Simulation summary

Compound	Symmetry	Theory	Volume [Å^3/atom]	lab value
B2 RhGa	Pm-3m	r2SCAN meta-GGA	13.5	volume 13.55 Å³/atom (diffraction)
CsRuTeO₆	Imma	r2SCAN meta-GGA	14.6	-
RbTlPaCl₆	P-31c	r2SCAN+rVV10	34.6	-
CaLa₃Pt₂	Pmc2₁	r2SCAN meta-GGA	28.6	-
Fr₂S₂O₇	P-1	r2SCAN meta-GGA	20.4	-
NaAg2InCl6	R3	r2SCAN+rVV10	23.7	-
Na₂PuSbS₄	P2/m	r2SCAN meta-GGA	23.4	-
Zn₃Ga₇	C2/m	r2SCAN meta-GGA	17.2	-